GePdPtSi (Pmn2_1) | PBE | volume 16.0 Å³ per atom
GaAl5P4Sb2 (P1), neutral Sb vacancy (next to 4 Al), 24-atom cell | PBEsol+D3 | computed gap between filled and empty levels 0.000 eV
CGe2O2 (I-4m2), two-dimensional crystal, 1 ML | PBEsol+D3(BJ) (remark: doubtful) | hole mass (harmonic mean over directions) 0.627 m_e
baddeleyite-type NOTa | SevenNet-l3i5 (machine-learned potential) | volume 10.9 Å³ per atom; vs experimental value: volume = 10.66 Å³/atom (diffraction)
Pt3S2Se4 (R3), two-dimensional crystal, 2-layer slab | r²SCAN+D3(BJ)-ATM | computed band gap 0.89 eV
Ag2Bi2CsK3 (Pm) | PBE (remark: doubtful) | static dielectric constant 14.9
Pd2ScSn2Ta (R3m) | MACE-MPA-0 (machine-learned potential) | elastic constant C44 36.30 GPa | Poisson's ratio (Hill average) 0.352 | longitudinal speed of sound in a polycrystal 4.379 km/s | transverse speed of sound in a polycrystal 2.091 km/s | elastic Debye temperature 254.7 K
InSbSe2Te, two-dimensional crystal | HSE06 (remark: doubtful) | electron affinity 4.84 eV